Computed values

crystal & symmetry & case & theory & cell volume per atom [Å^3/atom] & observed \\
\hline
Pt2NiPdGe4 & Pm, No. 6 & 1/1 superlattice & DFT-LDA & 15.2 & - \\
Nb & Im-3m, No. 229 & - & PET-OMat-S (machine-learned potential) & 18.3 & volume 17.98 Å³/atom (diffraction) \\
Sr2ZrTiO6 & P4/mmm, No. 123 & 2/2 superlattice & GGA-PBEsol & 13.0 & - \\
MgCu2Sn & P63/mmc & - & MACE-MPA-0 (machine-learned potential) & 16.8 & - \\
VO2(R) & - & - & SevenNet-0 (machine-learned potential) & 10.4 & volume 9.77 Å³/atom (diffraction) \\
HfSi2C3 & P63mc & - & PET-OMat-S (machine-learned potential) & 12.4 & - \\
Ta3Sb & Pm-3n, No. 223 & - & PET-OMAD-S (machine-learned potential) & 18.0 & volume 18.24 Å³/atom (diffraction) \\
Y4AlInN6 & Pmmn & 2 + 2 superlattice & SevenNet-l3i5 (machine-learned potential) & 13.6 & - \\
GaAlNAs & P3m1, No. 156 & - & GGA-PBEsol & 16.5 & - \\
zincblende GaSb & F-43m, No. 216 & - & PET-OMAD-S (machine-learned potential) & 28.5 & - \\
ZrTiSiGe & Pm & 1 + 1 superlattice & GGA-PBE & 17.0 & - \\
Mn2Fe2Pt2CoNi & Pm, No. 6 & 1/1 superlattice & MACE-MPA-0 (machine-learned potential) & 13.0 & - \\
Cd4SSe2Te & Pmmm & - & DFT-LDA & 22.5 & - \\
HfZrSn2O8 & P21 & 2 + 2 superlattice & GGA-PBEsol & 12.4 & - \\
Al2AsP & P4/mmm & 1 + 1 superlattice & DFT-LDA & 16.6 & - \\
PdNiGeSi & Pm & - & GGA-PBEsol & 13.9 & - \\
AlSbO4 & P63mc, No. 186 & - & GGA-PBE & 24.1 & - \\
W4S4Se3Te & Pm, No. 6 & - & rev-vdW-DF2 & 19.9 & - \\
CoNiTa4 & P4/mmm, No. 123 & 1/1 superlattice & SevenNet-0 (machine-learned potential) & 17.3 & - \\
Pd2CoNiSi4 & P4mm, No. 99 & 1/1 superlattice & SevenNet-l3i5 (machine-learned potential) & 12.9 & - \\
PdAu & P-6m2, No. 187 & - & GGA-PBEsol & 15.8 & - \\
YNbO4 & I-4m2, No. 119 & - & MACE-MPA-0 (machine-learned potential) & 15.3 & YNbO4 (C2/c): volume 12.22 Å³/atom (diffraction) \\
HfTiSi2 & Pmc21, No. 26 & 3/3 superlattice & r2SCAN meta-GGA & 15.9 & - \\
Fe2CoRhN & P4/mmm, No. 123 & 2/2 superlattice & GGA-PBE & 11.3 & - \\
CdHgSSe & R3m, No. 160 & - & PBE+D3(BJ) & 27.3 & - \\
CsAgO & Cmcm, No. 63 & - & GGA-PBE & 31.9 & CsAgO (I4/m): volume 27.01 Å³/atom (diffraction) \\
HfTiCN & P3m1 & - & r2SCAN meta-GGA & 11.0 & - \\
In2Al2AsPSb2 & Pmm2, No. 25 & 2/2 superlattice & PET-MAD-S 1.6 (machine-learned potential) & 28.0 & - \\
CdNiS2 & P3m1, No. 156 & - & SevenNet-0 (machine-learned potential) & 20.3 & - \\
AlGaP2 & P3m1 & 4 + 4 superlattice & GFN1-xTB (tight binding) & 21.9 & - \\
InAlN2 & Pmc21, No. 26 & - & GGA-PBEsol & 12.8 & - \\
BaSrCd4As4 & P-3m1, No. 164 & 2/2 superlattice & GGA-PBE & 27.4 & - \\